DFT results

DFT-PBEsol gives Hf3N (R-3c) a volume of 16.9 Å³/atom. DFT-PBEsol gives NiCu$_3$ (R$\bar{3}$m, #166) a volume of 11.0 Å³/atom. DFT-r2SCAN gives ZrTi3Mo4Ge4 (Pm) a volume of 16.2 Å³/atom. DFT-r2SCAN predicts that LaYbH$_2$O$_4$ (Pm, #6) has a volume of 11.7 Å³/atom. PET-OMat-S (machine-learned potential) gives MnNbO$_4$ (I$\bar{4}$m2, #119) (remark: doubtful: it relaxed to a cell whose proportions differ from the given one's by over 8%) a volume of 13.0 Å³/atom. DFT-HSE06 predicts that Ta$_6$Nb (R$\bar{3}$, #148) has a volume of 18.1 Å³/atom. EAM (force field) gives Ni$_2$AuAl$_5$ (P2, #3) a volume of 15.5 Å³/atom. r2SCAN+rVV10 gives RhMn3Se8 (P-3m1) a volume of 20.4 Å³/atom. PET-MAD-S 1.6 (machine-learned potential) predicts that PtSbAs (P2$_1$3, #198) has a volume of 20.6 Å³/atom. DFT-PBEsol gives PuPt (Cmcm, #63) a volume of 21.7 Å³/atom. DFT-PBEsol predicts that NbRh$_2$Al (P4/mmm, #123) has a volume of 14.2 Å³/atom. DFT-PBEsol predicts that In3AlN2P2 (Pm) has a volume of 20.6 Å³/atom. DFT-PBEsol gives EuHBr (P4/nmm, #129) a volume of 19.4 Å³/atom. DFT-PBEsol predicts that AgAuSn2Sb2 (P-4m2) has a volume of 25.5 Å³/atom. DFT-r2SCAN gives Na$_2$LiLu$_3$Rh$_3$Sb$_3$ (Imm2, #44) a volume of 18.4 Å³/atom. rMS-RPBEl predicts that Ba$_3$ScTi$_2$O$_9$ (P$\bar{3}$m1, #164) (remark: doubtful) has a volume of 13.7 Å³/atom. r2SCAN+D3(BJ) gives Sn$_4$PtS$_{10}$ (C2/m, #12) a volume of 22.2 Å³/atom. r2SCAN+D3(BJ) gives ScRhPtSn (I-4m2) a volume of 16.6 Å³/atom. DFT-r2SCAN predicts that MgZn2-type BaMg$_2$ has a volume of 33.8 Å³/atom. Experiment gives it a volume of 34.16 Å³/atom (diffraction). r2SCANh predicts that In3Ga3AsP5 (Pm) has a volume of 24.4 Å³/atom. DFT-PBEsol gives Cd3Zn3S2TeSe3 (Pm) a volume of 24.9 Å³/atom. SevenNet-0 (machine-learned potential) gives RbNaCdSe$_2$ (Cccm, #66) a volume of 31.7 Å³/atom. r2SCAN+rVV10 gives NiAs-type BaO (P63/mmc) a volume of 20.2 Å³/atom. DFT-r2SCAN predicts that AgCuGa2Se4 (I-4) has a volume of 23.3 Å³/atom.